YVO4 [I41/amd], -1.5% biaxial strain in the (001) plane by DD-r2SCANH => calculated energy gap 5.51 eV; vs measured: unstrained YVO4 (I41/amd): optical gap 4.0 eV (absorption edge, approximate)
diamond cubic silicon by HISS => calculated energy gap 1.40 eV; vs measured: band gap 1.12 eV (diamond cubic, 300 K, absorptance spectroscopy with Tauc analysis)
cadmium hafnate [R-3], biaxially strained by +2.4% in the (10-10) plane, cell otherwise fixed by r2SCAN50 => calculated energy gap 7.56 eV
ordered Sn0.125Si0.875 [R3m] by HSE => calculated energy gap 0.42 eV
Ge1 Si1 Sn1 [Imm2] by DFT-LDA (remark: doubtful: the gap is so narrow that the bands may be crossed or inverted) => calculated energy gap 0.13 eV
Al3 Mo1 [Fmmm] by MS2 => calculated energy gap 0.00 eV; vs measured: Al3 Mo1 (phase not stated): band gap 0 eV (metallic, no gap)
F6 Ga1 K1 Sn1 [P312] by optB88-vdW => calculated energy gap 3.74 eV
Cd5 O1 Te4 [I-4m2] by HSE => calculated energy gap 1.17 eV
Ir1 Mo6 Pt1 [Pm-3] by GGA-PBEsol => calculated energy gap 0.00 eV
Au1 Ba1 Ge1 Sr1 [R3m] by HISS => calculated energy gap 0.00 eV
As1 B5 N2 P2 [I-4m2], -3% uniaxial strain parallel to [001] by GFN1-xTB (tight binding) => calculated energy gap 2.03 eV
In3AlAsSb3 [Amm2] by MS-PBEl => calculated energy gap 0.00 eV
Ba2 Ca1 Cu1 Sr1 [P4/mmm] by r²SCAN => calculated energy gap 0.00 eV
Bi1 Ga2 Rh4 Sb1 Ta4 [I-4] by HSE => calculated energy gap 1.41 eV
Ag1 B1 Ti1 [Cmcm], +2.4% biaxial strain parallel to (100) by HSE => calculated energy gap 0.00 eV
Cl6 Ge1 K2 Sr1 [R3] by GW (G₀W₀@HSE06) => calculated energy gap 6.40 eV
germanium oxide [Ima2], -2% uniaxial strain parallel to [100] by r2SCAN+SOC => calculated energy gap 4.47 eV; vs measured: unstrained GeO2 (amorphous): optical gap 5.6 eV (absorption edge, fused glass)
Ta4 W1 [R-3m], -1.5% uniaxial strain parallel to [11-20] by HSE => calculated energy gap 0.00 eV
Li1 Rb1 S2 Zn1 [C2/c] by HSE => calculated energy gap 3.83 eV
Cl2 Hg1 Sb2 Se2 [C2/m], +2.4% biaxial strain parallel to (001) by PBEsol+D3 => calculated energy gap 0.81 eV
Ag1 Hf1 Li2 Na1 S4 [P-42m] by r2SCAN+D3(BJ) => calculated energy gap 3.13 eV
Al2 Ca2 Se5 [P-3m1] by DFT-LDA => calculated energy gap 0.73 eV
Ag2 O6 P1 V1 [C2/m] by HSE => calculated energy gap 3.26 eV
Cu4 Li1 Zr1 [F-43m], +4.5% [110]/[001] shear strain by MS-PBEl => calculated energy gap 0.00 eV